LiBF₄ in P4̄3m, no. 215 by DFT-PBEsol => E_form -2.92 eV per atom [observed: LiBF4 (orthorhombic): formation enthalpy -1876 kJ/mol (298.15 K)]
Al₂Pb in Fm3̄m, no. 225 by PET-OMat-S (machine-learned potential) => E_form 0.46 eV per atom
CrFeSb₂ in P3̄m1, no. 164 by DFT-r2SCAN (remark: doubtful: it includes the strain energy of another functional's geometry) => E_form 0.11 eV per atom
TaSiCSn in Pmm2, no. 25 by DFT-PBE => E_form 0.54 eV per atom
MgMnTe₂ in P4̄m2, no. 115 by MACE-MPA-0 (machine-learned potential) (remark: not the ground state) => E_form -0.53 eV per atom
β-Si₃N₄ in P6₃/m, no. 176, P63/m before relaxation by vdW-DF => E_form -1.15 eV per atom [observed: formation enthalpy -828 kJ/mol (powder, 298.15 K, fluorine combustion calorimetry)]
Ta2NbCN2 in Ima2 by revTPSS (remark: doubtful: it includes the strain energy of another functional's geometry) => E_form -0.90 eV per atom
WHfO4 in Pnc2 by RPBE => E_form -2.36 eV per atom